According to hybrid DFT (HSE06), Br2Cl4Rb2Se (I4/mmm) has a density of 3.245 g/cm³, a mean distance to the nearest neighbour of 2.719 Å, a lattice constant a of 7.386 Å, a lattice constant c of 10.35 Å and a mean distance from the Se site to its 6 nearest neighbours of 2.452 Å.
At the PBEsol+D3 level, davemaoite (CaO3Si) (Pm-3m) (under uniaxial strain of -4.5% in the [001] direction, other dimensions fixed) shows a calculated smallest direct gap of 5.623 eV.
According to DFT (PBEsol), AlCa2Pt2 (Immm) has a formation energy of -0.9 eV per atom.
According to r2SCAN+rVV10, CO2 (P4_2/mnm) (relaxed from P41212) has a formation energy of -1.4 eV per atom.
At the PET-OMat-S+D3(BJ) (machine-learned potential) level, Hg4PbSe4Te (Imm2) (remark: without LO-TO splitting) shows a highest zone-center phonon of 160 cm⁻¹.
When C16H10HgN4O2 (P-1) at ambient pressure is measured, the volume is 10.44 Å³/atom (85 K, diffraction). According to rVV10, C16H10HgN4O2 (P-1) (P = 1 GPa) has a volume of 10 Å³ per atom.
According to HISS, AsMnNb (P-62m) (remark: not the ground state) has a calculated band gap of 0.0 eV.
According to SevenNet-0 (machine-learned potential), Cu4MgP2 (R-3m) (+1% [11-20] uniaxial strain) has a volume of 14 Å³ per atom.
At the ωB97X level, Li4NpO5 (I4/m) shows a calculated band gap of 9.1 eV.
At the DFT (r2SCAN) level, SrCoSb (P63/mmc) (remark: doubtful: the run may have ended in a false, metastable or unconverged electronic or spin state) shows a volume of 25 Å³ per atom.
At the DFT (PBEsol) level, In5AlP5Sb (Pmm2) (remark: doubtful: the gap is so narrow that the bands may be inverted) shows a hole mass (harmonic mean over directions) of 0.106 m_e.
At the DFT (r2SCAN) level, Al4Ni3Pt (Im-3m) shows a lattice constant a of 5.851 Å, a density of 7.945 g/cm³ and a mean distance to the nearest neighbour of 2.533 Å.
At the DFT (PBEsol) level, N3TaW2 (R32) (keeping the TaV2N3 lattice) shows a bulk modulus of 611 GPa.
According to SOGGA, Al3As7Ga4 (R3) has a hole mass (harmonic mean over directions) of 0.153 m_e.
According to PET-OMat-S (machine-learned potential), Ta4Pt5 (I4/mmm) has a volume of 17 Å³ per atom.
At the hybrid DFT (HSE06) level, Sr2CoZnO2Se2 (P3m1) shows a magnetic moment of 0.4 μB per atom.
According to PET-OMat-S (machine-learned potential), BiCoTi3 (P2_1/m) (remark: without LO-TO splitting) has a highest zone-center phonon of 291 cm⁻¹.
At the PET-OMat-S (machine-learned potential) level, Ge6Hf4Pd7 (Im-3m) (P = 2.5 GPa) shows a volume of 17 Å³ per atom.
In the lab, unstrained S2W (P63/mmc) shows a smallest direct gap of 2.0 eV (300 K, A exciton transition energy, exciton binding not added). At the rev-vdW-DF2 level, 2H-S2W (shear strain of +1.2% between the [11-20] and [1-100] directions) shows a calculated smallest direct gap of 1.872 eV.
According to DFT (PBEsol), Mo5Ti (Cmmm) has a bulk modulus of 252 GPa.
At the RPA@r2SCAN level, MgV2TaO6 (R3) shows a formation energy of -2.7 eV per atom.
Experiment gives AlCuO2 (delafossite 3R, R-3m) a hole mass of 0.9 m_e (single crystal, in the basal plane, 300 K, ARPES). According to SCAN+rVV10, 2H delafossite AlCuO2 (remark: doubtful) has a hole mass (harmonic mean over directions) of 4.955 m_e.
Experimentally, unstrained Sc2Se3 (Fddd) has a band gap of 2.13 eV. At the DFT (r2SCAN) level, Sc2Se3 (Fddd) (+1.5% [001] uniaxial strain) shows a calculated smallest direct gap of 0.971 eV.
According to DFT (r2SCAN), CoH5La (Immm) (P = 8 GPa) has a volume of 8 Å³ per atom.
At the hybrid DFT (HSE06) level, Sn2GeS6 (R-3) (on the lattice of Sn2GeSe6) shows a calculated band gap of 2.0 eV.
At the r2SCAN+rVV10 level, Pb7Se4SnTe4 (Pm) ((010)-plane biaxial strain: -0.8%) shows a calculated smallest direct gap of 0.521 eV.
At the DFT (r2SCAN) level, Au3BiIn (P3m1) ((0001)-plane biaxial strain: +1%) shows a volume of 23 Å³ per atom.
According to DFT (PBEsol), CsGeI6Sb (P312) (remark: doubtful) has a hole mass (harmonic mean over directions) of 4.078 m_e.
At the DFT (r2SCAN) level, Ga2PbPt2 (P6_3/mmc) (keeping the Pt2PbSi2 lattice) shows a density of states within about 0.2 eV of the Fermi level of 0.320 states/eV per atom.
At the rev-vdW-DF2 level, GaSCl (Amm2) (+0.75% biaxial strain in the (001) plane) shows a hole mass (harmonic mean over directions) of 1.706 m_e, an energy relative to the unstrained cell of 0.346 meV/atom and a mean in-plane stress, positive in tension of 0.522 GPa.
At the DFT-LDA level, ordered Sn0.75Ge0.25Se (R3m) (-0.5% [0001] uniaxial strain) (remark: doubtful: the gap is so narrow that the bands may be crossed or inverted) shows a calculated smallest direct gap of 0.098 eV.
According to DFT (PBEsol), Hf4O (Pm-3m) has a formation energy of -1.1 eV per atom.